DFT results

At the GW (G0W0@PBEsol) level, LiMgBN2 in I-4m2 shows a calculated widest gap near the Fermi level of 4.206 eV and a calculated gap between filled and empty levels of 4.206 eV. At the DD-RSH-CAM level, ordered In0.5Ga0.5S0.5Te0.5 in Pm shows a calculated widest gap near the Fermi level of 1.366 eV and a calculated gap between filled and empty levels of 1.366 eV. According to r2SCANh, a neutral O vacancy (site 2 of 3) in ScMoO4F in C2/m (28-atom cell) has a calculated widest gap near the Fermi level of 2.686 eV and a calculated gap between filled and empty levels of 2.207 eV. Experiment gives undoped CuThKS3 (Cmcm) a band gap of 2.95 eV (optical measurement). According to HSE06, a neutral sulfur vacancy defect (VS) (6-fold site) in CuThKS3 in Cmcm (36-atom supercell) has a calculated widest gap near the Fermi level of 1.600 eV and a calculated gap between filled and empty levels of 0.996 eV. According to revPBE0, Pd4Zr3Sb4 in I-42m has a calculated widest gap near the Fermi level of 1.535 eV and a calculated gap between filled and empty levels of 1.535 eV. At the WC level, ordered In0.625Al0.375N in Pm shows a calculated widest gap near the Fermi level of 0.761 eV and a calculated gap between filled and empty levels of 0.761 eV. At the LDA level, Al2InSc4N7 in Cm shows a calculated widest gap near the Fermi level of 0.838 eV and a calculated gap between filled and empty levels of 0.838 eV. At the HISS level, niobium at the zirconium position (NbZr) in ZrSe2Br2 in C2/m (1 of 10 replaced) shows a calculated widest gap near the Fermi level of 2.335 eV, a calculated gap between filled and empty levels of 2.335 eV, a net spin moment of the cell of 1 μB and a largest spin moment on one atom of 0.773 μB. At the PBEsol level, BaP10 in Cmc2_1 shows a calculated widest gap near the Fermi level of 0.892 eV and a calculated gap between filled and empty levels of 0.892 eV. As measured, undoped Ca2Sb2O7 (Imma) has a band gap of 4.02 eV. At the HSE06 level, a neutral O vacancy (next to 2 Sb) in Ca2Sb2O7 in Fd-3m (44-atom cell) shows a calculated widest gap near the Fermi level of 1.734 eV and a calculated gap between filled and empty levels of 1.734 eV. According to sX-LDA, germanium at the nickel position (GeNi) in NiBaO3 in P6_3mc (1 of 6 replaced) has a calculated widest gap near the Fermi level of 3.199 eV and a calculated gap between filled and empty levels of 3.199 eV. According to HISS, SnGe5Si8 in Cm has a calculated widest gap near the Fermi level of 1.039 eV and a calculated gap between filled and empty levels of 1.039 eV. At the r2SCAN level, Te substituting for P in Hg2GeSiP4 in I-4 (1 in 20) shows a calculated widest gap near the Fermi level of 0.833 eV and a calculated gap between filled and empty levels of 0.000 eV. Experimentally, TiNiO3 (R-3) has an ordered moment of 2.25 μB (powder, for Ni, neutron diffraction). At the DD-r2SCANH level, ilmenite-type TiNiO3 (remark: not the ground state) shows a calculated widest gap near the Fermi level of 3.619 eV, a calculated gap between filled and empty levels of 3.619 eV and a largest spin moment on one atom of 1.720 μB. According to sX-LDA, tungsten at the silicon position (WSi) in SiC2N4 in Pn-3m (1 of 8 replaced) (remark: doubtful) has a calculated widest gap near the Fermi level of 1.976 eV. As measured, Si (P63/mmc) has a band gap of 1.2 eV (4-layer polytype, optical transmission). According to PBEsol+SOC, lonsdaleite Si has a calculated widest gap near the Fermi level of 0.276 eV and a calculated gap between filled and empty levels of 0.276 eV. At the vdW-DF-C09 level, oxygen at the nitrogen position (ON) in Al4NP3 in Cm (16.7% O-doped) shows a calculated widest gap near the Fermi level of 0.688 eV and a calculated gap between filled and empty levels of 0.000 eV. At the HSE06 level, In4Al3As4Sb3 in Imm2 shows a calculated widest gap near the Fermi level of 0.746 eV and a calculated gap between filled and empty levels of 0.746 eV. At the PBEsol level, Ge5Si7 in P2 shows a calculated widest gap near the Fermi level of 0.393 eV and a calculated gap between filled and empty levels of 0.393 eV. Experiment gives In0.25Ga0.75As (alloy, F-43m) a band gap of 1.18 eV (film, strained on GaAs, optical measurement). At the r2SCAN level, ordered In0.25Ga0.75As in P3m1 shows a calculated widest gap near the Fermi level of 0.372 eV and a calculated gap between filled and empty levels of 0.372 eV. According to r2SCAN, a neutral Al vacancy (site 3 of 3) in Ga3Al3P4As2 in Pm (24-atom cell) (remark: doubtful: the moment doesn't fit the electron count, so bands are partly filled on this k-mesh) has a calculated widest gap near the Fermi level of 1.198 eV and a calculated gap between filled and empty levels of 0.000 eV. According to HSE06, a neutral indium vacancy defect (VIn) in ordered In0.5Ga0.25Al0.25N in Amm2 (32-atom supercell) has a calculated widest gap near the Fermi level of 0.409 eV, a calculated gap between filled and empty levels of 0.383 eV, a net spin moment of the cell of 3 μB and a largest spin moment on one atom of 0.676 μB. At the HSEsol level, Ga3InBP5 in R3m shows a calculated widest gap near the Fermi level of 0.863 eV and a calculated gap between filled and empty levels of 0.863 eV. In the lab, undoped AuAg3Se2 (I4132) shows a band gap of 0.9 eV (powder, diffuse reflectance). According to HSE06, antimony at the selenium position (SbSe) in fischesserite AuAg3Se2 (1 of 8 replaced) has a calculated widest gap near the Fermi level of 0.371 eV and a calculated gap between filled and empty levels of 0.000 eV. Experimentally, ZnSiP2 (I-42d) has a band gap of 2.2 eV (approximate value). According to DD-r2SCANH, chalcopyrite ZnSiP2 in I-42d has a calculated widest gap near the Fermi level of 2.071 eV and a calculated gap between filled and empty levels of 2.071 eV. According to PBEsol, neutral antisite tellurium on the selenium sublattice (TeSe) in ordered ZnSe0.4Te0.6 in Imm2 (30-atom supercell) has a calculated widest gap near the Fermi level of 0.978 eV and a calculated gap between filled and empty levels of 0.978 eV. In the lab, AlAgS2 (I-42d) shows a band gap of 3.13 eV (chalcopyrite). According to HSE06, chalcopyrite AlAgS2 has a calculated widest gap near the Fermi level of 3.157 eV and a calculated gap between filled and empty levels of 3.157 eV. According to PBEsol, K substituting for Cs in CsTlIn2I4 in P2/m (1 in 4) has a calculated widest gap near the Fermi level of 1.753 eV and a calculated gap between filled and empty levels of 1.753 eV. According to HSE06, a neutral lithium vacancy defect (VLi) in double perovskite La2LiSbO6 (40-atom supercell) has a calculated widest gap near the Fermi level of 5.655 eV, a calculated gap between filled and empty levels of 0.112 eV, a net spin moment of the cell of 1 μB and a largest spin moment on one atom of 0.207 μB. At the HSE06 level, Ga6PAs2Sb3 in P1 shows a calculated widest gap near the Fermi level of 0.292 eV and a calculated gap between filled and empty levels of 0.292 eV. At the r2SCAN level, sulfur at the oxygen position (SO) (site 1 of 2) in InNa5O4 in Pmmn (1 of 16 replaced) shows a calculated widest gap near the Fermi level of 2.275 eV and a calculated gap between filled and empty levels of 2.275 eV. According to HSE06+D3(BJ), Te substituting for Cl (site 2 of 2) in InClBr2 in P1 (1 in 8) (remark: doubtful) has a calculated widest gap near the Fermi level of 1.690 eV.